Experimentally, InGaP2 (alloy, F-43m) has a band gap of 1.9 eV (295 K). We ran DFT-HSE06 on indium gallium phosphide (InGaP2) in Cm and found that its calculated band gap is 1.7 eV.

We ran DFT-r2SCAN on AgSeO3 in P21/m (+4.5% equibiaxial strain in (001), other strain components zero) and found that its softest optical mode frequency at q = 0 (negative if unstable) is -281.5 cm⁻¹.

When intermetallic MgLa in P4/nmm is calculated with DFT-PBEsol, the crystallographic density D_x is 4.678 g cm⁻³, the ⟨d_NN⟩ is 3.277 Å, the unit cell dimension a is 3.542 Å, the lattice constant c is 9.237 Å and the mean bond length between the Mg site and its 12 nearest neighbours is 3.365 Å.

In experiments on SnS2 (2H, P-3m1), the band gap is 2.2 eV (indirect). When tin sulfide (SnS2) in I4/mmm is calculated with DFT-HSE06, the calculated band gap is 0.0 eV.

We ran PET-OMat-S (machine-learned potential) on indium hafnium nitride (InHf4N4) in I4/m (remark: without LO-TO splitting) and found that its ω_max(Γ) is 535 cm⁻¹.

We ran DFT-PBEsol on tungsten titanium oxide (WTiO4) in Imm2 (remark: without LO-TO splitting) and found that its ω_max(Γ) is 830 cm⁻¹.

When Ag2SnSTe2 in P3m1 is calculated with SG4, the enthalpy of formation is -0.1 eV/atom.

We ran DFT-PBEsol on HfNbBN in R3m (same cell size and shape as HfNbCN) and found that its ρ_ph(300 K) in the ab plane is 21.98 μΩ·cm, its phonon-limited resistivity along the c axis at room temperature is 20.48 μΩ·cm, its λ_e-ph is 0.608 and its electron mean free path at room temperature is 5.102 nm.

When Hf2SnS2Se4 in P3m1 is calculated with rVV10, the calculated direct gap E_g,dir is 1.177 eV.

We ran DFT-r2SCAN on intermetallic HfTiAu2 in P4mm (external pressure of 2.5 GPa) and found that its volume is 18 Å³/atom.

We ran DFT-HSE06 on intermetallic MgLa2Hg3 in P4/mmm (remark: doubtful: it relaxed to a cell whose proportions differ from the given one's by over 8%) and found that its bulk modulus is 41 GPa.

We ran vdW-DF-cx on intermetallic ZrPtPdAu in Pmmm and found that its electronic density of states near the Fermi level (within about 0.2 eV) is 1.218 states/eV per atom and its ⟨v_F⟩ is 2.094 10⁵ m/s.

When Sn2GeSi5 in P3m1 (+1.6% equibiaxial strain in (0001), other strain components zero) is calculated with DFT-HSE06 (remark: without LO-TO splitting), the ω_max(Γ) is 461 cm⁻¹.

When Be3MgS3Se in P3m1 is calculated with r2SCAN+SOC (remark: doubtful), the electron effective mass is 0.53 m_e.

When BeZn3Se2Te2 in Pmm2 is calculated with DFT-PBEsol, the static dielectric constant is 11.

We ran PBEsol+SOC on Y2TiIn2 in Immm (remark: doubtful: a missing or small moment may come from starting with too little spin, or none) and found that its electronic density of states near the Fermi level (within about 0.2 eV) is 1.426 states/eV per atom and its maximum atom-resolved spin moment is 0.001 μ_B.